DFT results

Pb3SiGe4 (space group Amm2) / PBEsol (remark: without LO-TO splitting) / highest phonon wavenumber at q = 0 (without LO–TO splitting) 300 cm⁻¹
MgRhZn (space group I4mm) / PBEsol (remark: without LO-TO splitting) / highest phonon wavenumber at q = 0 (without LO–TO splitting) 294 cm⁻¹
TaIr (space group P4/mmm), uniaxial strain ∥ [100]: +1.5% / PBEsol (remark: without LO-TO splitting) / highest phonon wavenumber at q = 0 (without LO–TO splitting) 175 cm⁻¹
c-boron arsenide, uniaxial strain ∥ [001]: -2% / r2SCAN (remark: without LO-TO splitting) / highest phonon wavenumber at q = 0 (without LO–TO splitting) 709 cm⁻¹ [lab value: unstrained BAs (zinc blende, F-43m): highest zone-centre phonon = 698 cm⁻¹ (single crystal, 294 K, Raman spectroscopy)]
BaCa4O5 (space group C2/m) / r2SCAN (remark: without LO-TO splitting) / highest phonon wavenumber at q = 0 (without LO–TO splitting) 481 cm⁻¹
Y$_3$AuAl$_3$Ge$_2$ (space group P-62m) / PBEsol (remark: without LO-TO splitting) / highest phonon wavenumber at q = 0 (without LO–TO splitting) 308 cm⁻¹
Zn5Se2Te3 (space group I-4m2) / PBEsol (remark: without LO-TO splitting) / highest phonon wavenumber at q = 0 (without LO–TO splitting) 215 cm⁻¹
MgRhAgGa (space group F-43m) / PBEsol (remark: without LO-TO splitting) / highest phonon wavenumber at q = 0 (without LO–TO splitting) 284 cm⁻¹
ScPdNiIn (space group F-43m) / LDA (remark: without LO-TO splitting) / highest phonon wavenumber at q = 0 (without LO–TO splitting) 233 cm⁻¹
AlB2-type ScB2 (space group P6/mmm), -1.5% uniaxial strain along [0001] / HSE06 (remark: without LO-TO splitting) / highest phonon wavenumber at q = 0 (without LO–TO splitting) 827 cm⁻¹
InAl$_2$N$_3$ (space group I-4m2), at a pressure of 20 GPa / r2SCAN (remark: without LO-TO splitting) / highest phonon wavenumber at q = 0 (without LO–TO splitting) 816 cm⁻¹
B7P2As3Sb2 (space group R3m), +2.4% biaxial strain in the (11-20) plane / PET-MAD-S 1.6 (machine-learned potential) (remark: without LO-TO splitting) / highest phonon wavenumber at q = 0 (without LO–TO splitting) 755 cm⁻¹
CuAl$_4$InO$_8$ (space group R3m) / PBEsol (remark: without LO-TO splitting) / highest phonon wavenumber at q = 0 (without LO–TO splitting) 728 cm⁻¹
BaScSiF (space group P4/nmm) / PET-MAD-S 1.6 (machine-learned potential) (remark: without LO-TO splitting) / highest phonon wavenumber at q = 0 (without LO–TO splitting) 304 cm⁻¹
NiAuIn$_2$ (space group P4/mmm), at a pressure of 10 GPa / MACE-MPA-0 (machine-learned potential) (remark: without LO-TO splitting) / highest phonon wavenumber at q = 0 (without LO–TO splitting) 184 cm⁻¹
Sn$_2$PbSi (space group I-42d) / r2SCAN (remark: without LO-TO splitting) / highest phonon wavenumber at q = 0 (without LO–TO splitting) 324 cm⁻¹
4H-Ag (space group P63/mmc), +1.2% uniaxial strain along [11-20] / r2SCAN (remark: without LO-TO splitting) / highest phonon wavenumber at q = 0 (without LO–TO splitting) 168 cm⁻¹
CdCu$_2$Zn$_4$ (space group I4/mmm) / PET-OMAD-S (machine-learned potential) (remark: without LO-TO splitting) / highest phonon wavenumber at q = 0 (without LO–TO splitting) 259 cm⁻¹
MoRhNi (space group P6$_3$/mmc) / r2SCAN (remark: doubtful; without LO-TO splitting) / highest phonon wavenumber at q = 0 (without LO–TO splitting) 256 cm⁻¹
Hg2SbI2 (space group P-1) / HSE06+D3(BJ) (remark: without LO-TO splitting) / highest phonon wavenumber at q = 0 (without LO–TO splitting) 185 cm⁻¹
CsKHfF6 (space group P312) / r2SCAN+D3(BJ) (remark: without LO-TO splitting) / highest phonon wavenumber at q = 0 (without LO–TO splitting) 583 cm⁻¹
Na$_2$IrNi (space group R3m) / r2SCAN+D3(BJ) (remark: without LO-TO splitting) / highest phonon wavenumber at q = 0 (without LO–TO splitting) 222 cm⁻¹
Nb$_2$Se$_5$ (space group C2/c) / PBEsol (remark: without LO-TO splitting) / highest phonon wavenumber at q = 0 (without LO–TO splitting) 270 cm⁻¹
ZrWS$_4$ (space group Cm) / HSE06+D3(BJ) (remark: without LO-TO splitting) / highest phonon wavenumber at q = 0 (without LO–TO splitting) 419 cm⁻¹